rocksalt BaTe, +0.75% uniaxial deformation along [001]; PBEsol; density 5.226 g/cm³; mean distance to the nearest neighbour 3.469 Å; shortest distance from Ba to its first shell of neighbours 3.469 Å; longest distance from Ba to its first shell of neighbours 3.498 Å; mean transverse strain -0.076 %; vs observed: unstrained BaTe (Fm-3m): density = 5.13 g/cm³ (298 K)
Ta-W-Cu compound TaWCu₂ in Fm3̄m; PBEsol; density 14.54 g/cm³; mean distance to the nearest neighbour 2.633 Å; lattice constant a 6.080 Å; mean distance from the Cu site to its 8 nearest neighbours 2.633 Å
Au-Ga compound AuGa₂ in Fm3̄m, -2.4% uniaxial deformation along [001]; PBEsol; density 9.946 g/cm³; mean distance to the nearest neighbour 2.633 Å; shortest distance from Ga to its first shell of neighbours 2.633 Å; longest distance from Ga to its first shell of neighbours 2.633 Å; mean transverse strain 1.060 %
cubic BAs in F-43m; PBEsol (remark: doubtful); density 5.214 g/cm³; vs observed: density = 5.22 g/cm³ (zincblende, 300 K)
rock-salt ZrC in Fm-3m; PBEsol; density 6.736 g/cm³; mean distance to the nearest neighbour 2.335 Å; lattice constant a 4.669 Å; mean distance from the Zr site to its 6 nearest neighbours 2.335 Å; vs observed: density = 6.66 g/cm³ (face-centred cubic, theoretical density), a = 4.702 Å (powder, Debye-Scherrer X-ray diffraction)
TaTiC₂ (tantalum titanium carbide) in P4/mmm; PBEsol; density 10.01 g/cm³; mean distance to the nearest neighbour 2.184 Å; mean distance from Ta to its 6 nearest neighbours 2.189 Å; mean distance from Ti to its 6 nearest neighbours 2.189 Å
VWCN in P3m1; PBEsol; density 11.48 g/cm³; mean distance to the nearest neighbour 2.116 Å; lattice constant a 2.824 Å; lattice constant c 5.463 Å; mean distance from the V site to its 6 nearest neighbours 2.109 Å
RbO₃I in R3m; r²SCAN; density 4.658 g/cm³; mean distance to the nearest neighbour 2.070 Å; lattice constant a 6.391 Å; lattice constant c 7.872 Å; vs observed: density = 4.56 g/cm³, a = 6.413 Å
zincblende BeSe, biaxial ε_∥ = -0.75%, (001) plane; PBEsol; density 4.384 g/cm³; mean distance to the nearest neighbour 2.212 Å; shortest distance from Se to its first shell of neighbours 2.212 Å; longest distance from Se to its first shell of neighbours 2.212 Å; strain normal to the (001) plane 0.615 %; vs observed: unstrained BeSe (sphalerite, F-43m): density = 4.315 g/cm³
LaScO3 in P-6m2; PBEsol; density 4.210 g/cm³; mean distance to the nearest neighbour 2.208 Å; lattice constant a 5.940 Å; lattice constant c 2.993 Å; mean distance from the Sc site to its 6 nearest neighbours 2.162 Å; vs observed: LaScO3 (perovskite, Pnma): density = 5.786 g/cm³ (from unit-cell volume)
CsRbO6Br2 in R3m; r²SCAN; density 4.130 g/cm³; mean distance to the nearest neighbour 1.965 Å; lattice constant a 6.367 Å; lattice constant c 16.29 Å; mean distance from Rb to its 9 nearest neighbours 3.187 Å; mean distance from Cs to its 9 nearest neighbours 3.209 Å
Hf₂TiN₃ (hafnium titanium nitride) in P3̄m1; PBEsol; density 11.56 g/cm³; mean distance to the nearest neighbour 2.191 Å; lattice constant a 3.126 Å; lattice constant c 7.581 Å; mean distance from the Ti site to its 6 nearest neighbours 2.164 Å